{"formula": "wurtzite ZnTe", "sg": "P63mc", "xc": "GW (G0W0@PBE)", "calculated lowest direct bandgap [eV]": 2.277, "experimental value": "ZnTe (P63mc): band gap = 2.3 eV (nanostructure, micro-photoluminescence of single nanowires at room temperature)"}
{"formula": "stannite Cu2HgGeS4", "case": "(110) biaxial strain, ε = -3%", "xc": "HISS", "calculated lowest direct bandgap [eV]": 1.565, "experimental value": "unstrained Cu2HgGeS4 (high-temperature orthorhombic, Pmn21): band gap = 1.6 eV"}
{"formula": "PICl6", "sg": "P-421m", "case": "at 4 GPa", "xc": "HSE06+D3", "atomic volume [Å^3/atom]": 25.4}
{"formula": "HfTiCr4", "sg": "Pmma, #51", "case": "uniaxial strain ∥ [100]: -4.5%, transverse dimensions constant", "xc": "PET-OMat-S (machine-learned potential)", "E_strained − E_unstrained [meV atom⁻¹]": 26.86, "tension-positive uniaxial stress [GPa]": -14.08}